Simulation summary

formula; space group; case; functional; mean atomic volume [A^3/atom]; experiment
Ca2RuO4; Cmce, orthorhombic; under 8 GPa pressure; r2SCAN; 11.9; Ca2RuO4 (Pbca) at ambient pressure: volume = 12.69 Å³/atom (diffraction)
Hf3Pt2NiAl3; P-62m, hexagonal; +0.8% [0001] uniaxial strain; r2SCAN; 16.8; -
RbLa2TlSe4; P-6m2, hexagonal; -; rSCAN; 33.3; -
U2Ni2In; P4/mbm; -; LDA; 17.7; -
tetragonal SrSnO3; I4/mcm; at 3 GPa; rigid-ion Morse (force field); 13.1; SrSnO3 (Pnma) at ambient pressure: volume = 13.13 Å³/atom (diffraction)
Nd2CoO4; I4/mmm; -; r2SCAN; 13.3; -
AgCuAu3Sn3; P3m1, trigonal; +3% equibiaxial strain in (10-10); PBEsol; 20.9; -
Hf3NbCN3; Amm2; -1.5% biaxial strain in the (001) plane; r2SCAN; 11.3; -